Computed values

rhodium silicide (RhSi) (#14) / hybrid DFT (HSE06) / lattice constant b 4.543 Å / lattice constant c 5.531 Å / cell angle β 115.64 degrees; vs experiment: a = 4.589, b = 4.573, c = 5.524 Å (powder, on the paper's own axes)